Computed values

Task: estimate the r2SCAN result for Sr<sub>3</sub>Zn<sub>2</sub>P<sub>4</sub> in C2/m, monoclinic.
Answer: E<sub>form</sub> -1.02 eV per atom

Q: What does r2SCAN give for Mg<sub>2</sub>PtAg in Fm-3m, cubic?
A: The unit-cell edge length a is 6.420 Å, the crystal density is 8.824 g/cm3 and the mean distance to the closest neighbouring atom is 2.780 Å.

Task: estimate the HSE06 result for CoRh3Sn8 in P422.
Answer: electronic density of states near the Fermi level (within about 0.4 eV) 0.308 states/eV per atom

Task: estimate the r2SCAN result for CaZrHf<sub>2</sub>O<sub>7</sub> in C2, monoclinic (ε<sub>biax</sub> = -1% in the (001) plane) (remark: without LO-TO splitting).
Answer: maximum zone-center phonon frequency (no LO-TO splitting) 859 cm^-1

Task: estimate the vdW-DF2 result for Ti<sub>3</sub>Ru in Immm, orthorhombic.
Answer: E<sub>form</sub> -0.41 eV per atom

Q: What does optB88-vdW give for TiTa3Nb2C6 in P3m1?
A: The calculated E<sub>gap</sub> is 0.00 eV.

Q: What does PET-OMat-S (machine-learned potential) give for CsK<sub>2</sub>I<sub>3</sub> in P-3m1, trigonal?
A: The E<sub>form</sub> is -1.62 eV per atom.

Q: What does r2SCAN+D3(BJ)+SOC give for CuInSn in P4<sub>2</sub>/mmc, tetragonal?
A: The E<sub>form</sub> is -0.01 eV per atom.

Q: What does PBEsol+DMFT give for MoP2 in C2/m (at 12 GPa)?
A: The largest persistent d-electron local moment in the paramagnet is 0.000 Bohr magnetons, the largest unscreened (instantaneous) d-shell local moment is 1.699 Bohr magnetons and the quasiparticle mass renormalization is 1.051.

Q: What does LAK give for Ba<sub>4</sub>Ge<sub>3</sub>O<sub>10</sub> in I4/mmm, tetragonal (keeping the Ba<sub>4</sub>Sn<sub>3</sub>O<sub>10</sub> lattice)?
A: The calculated E<sub>gap</sub> is 0.53 eV.

Task: estimate the HSE06+BSE result for Sr2Al2Si2PN5 in P1.
Answer: n(589 nm) with excitonic effects 2.530

Q: What does r2SCAN give for Ga7P4Sb3 in R3m (on the lattice of Ga7P4As3)?
A: The calculated E<sub>gap</sub> is 0.15 eV.

Q: What does LDA give for L12 Pt<sub>3</sub>Al?
A: The lowest ω<sub>opt</sub>(Γ) (< 0 if imaginary) is 106.4 cm^-1.

Q: What does PET-OMAD-S+D3(BJ) (machine-learned potential) give for As<sub>2</sub>SnSe<sub>5</sub> in P1, triclinic (keeping the Sb<sub>2</sub>SnSe<sub>5</sub> lattice)?
A: The lowest ω<sub>opt</sub>(Γ) (< 0 if imaginary) is 35.30 cm^-1.

Task: estimate the HSE06 result for NaInGeO<sub>4</sub> in I-4, tetragonal.
Answer: effective mass of electrons 0.42 m₀

Q: What does r2SCAN give for EuP2O4I in P4/mmm?
A: The volume is 15.5 A^3/atom.

Q: What does PBEsol give for B2NP in Pmc21?
A: The K<sub>0</sub> is 236 GPa.

Q: What does PET-OMat-S (machine-learned potential) give for ScHfCu<sub>2</sub> in I4/mmm, tetragonal?
A: The lowest ω<sub>opt</sub>(Γ) (< 0 if imaginary) is 80.48 cm^-1.

Q: What does PET-OMat-S+D3(BJ) (machine-learned potential) give for rock-salt ZnO in Fm-3m (+1.5% uniaxial strain along [001])?
A: The volume is 10.0 A^3/atom.
In experiments on unstrained ZnO (P63mc), the volume is 11.80 Å³/atom (diffraction).

Task: estimate the HSE06 result for SrPbCu<sub>2</sub>As<sub>2</sub> in P-3m1, trigonal (keeping the SrBaCu<sub>2</sub>As<sub>2</sub> lattice) (remark: without LO-TO splitting).
Answer: maximum zone-center phonon frequency (no LO-TO splitting) 165 cm^-1

Task: estimate the HSE06 result for PtSi in Pm-3m (remark: without LO-TO splitting).
Answer: maximum zone-center phonon frequency (no LO-TO splitting) 91 cm^-1

Task: estimate the SevenNet-l3i5 (machine-learned potential) result for TiCoGe<sub>2</sub>Si<sub>2</sub> in R3m, rhombohedral.
Answer: K<sub>0</sub> 106 GPa

Task: estimate the PET-OMat-S (machine-learned potential) result for Ba<sub>2</sub>Ca<sub>2</sub>BiTe<sub>2</sub>Br in I4/mmm, tetragonal.
Answer: elastic stiffness constant C<sub>44</sub> 10.09 GPa, frequency of the highest optical mode at Γ in the computed cell 134.3 cm^-1, Poisson's ratio from the Hill-averaged bulk and shear moduli 0.250, isotropic aggregate V<sub>P</sub> 3.155 km/s, polycrystalline transverse sound velocity 1.820 km/s and Debye temperature derived from elastic moduli 176.7 K

Task: estimate the r2SCAN result for ZrCu2In in Pmmm.
Answer: electronic density of states near the Fermi level (within about 0.2 eV) 0.530 states/eV per atom, average band velocity magnitude at E<sub>F</sub> 5.977 10⁵ m/s, direction-averaged Drude plasma frequency 5.901 eV and directionally averaged resistivity–mean free path product 9.608 10⁻¹⁶ Ω m²

Task: estimate the r2SCAN result for cubic MnZrF<sub>6</sub> in Fm-3m, cubic (ε<sub>biax</sub> = +0.5% in the (001) plane).
Answer: calculated E<sub>gap</sub> 3.48 eV

Q: What does r2SCAN give for full-Heusler TaFe<sub>2</sub>Al in Fm-3m, cubic?
A: The unit-cell edge length a is 5.866 Å, the crystal density is 10.52 g/cm3, the mean distance to the closest neighbouring atom is 2.540 Å, the shortest bond length from Fe to its first coordination sphere is 2.540 Å and the largest Fe–ligand distance in the first coordination shell is 2.540 Å.

Q: What does PBEsol on HSE06 bands + spin-orbit coupling give for Sc<sub>2</sub>InAlN<sub>4</sub> in R-3m, rhombohedral?
A: The orientation-averaged electron mobility at 300 K is 236.8 cm²/Vs, the μ<sub>e</sub>,ab (300 K) is 240.4 cm²/Vs, the 300 K electron mobility along the crystallographic c-axis is 229.6 cm²/Vs, the μ<sub>n</sub> (∥ stress, 300 K) is 229.6 cm²/Vs, the average electron mobility perpendicular to the stress at 300 K is 240.4 cm²/Vs and the directionally averaged hole mobility at 300 K is 131.0 cm²/Vs.

Q: What does HSE06 give for NbPt<sub>2</sub>Ag in P4/mmm, tetragonal?
A: The calculated E<sub>gap</sub> is 0.00 eV.

Q: What does LDA give for Rh<sub>2</sub>CuSi in Fm-3m, cubic?
A: The electronic density of states near the Fermi level (within about 0.2 eV) is 0.377 states/eV per atom and the average band velocity magnitude at E<sub>F</sub> is 5.338 10⁵ m/s.

Task: estimate the rVV10 result for Ti<sub>2</sub>NbSe<sub>6</sub> in R-3, rhombohedral.
Answer: elastic stiffness constant C<sub>33</sub> 49.36 GPa, elastic stiffness constant C<sub>44</sub> 13.96 GPa, frequency of the highest optical mode at Γ in the computed cell 286.6 cm^-1 and Poisson's ratio from the Hill-averaged bulk and shear moduli 0.242

Q: What does PET-MAD-S 1.6 (machine-learned potential) give for TiSi<sub>2</sub>C<sub>3</sub> in P6<sub>3</sub>mc, hexagonal (uniaxial strain ε = +2% along [0001])?
A: The volume is 11.4 A^3/atom.

Task: estimate the PBEsol+D3 result for B<sub>2</sub>AsSb in P-4m2, tetragonal (uniaxial strain ε = -1.5% along [001]).
Answer: calculated direct gap E<sub>g</sub>,dir 0.885 eV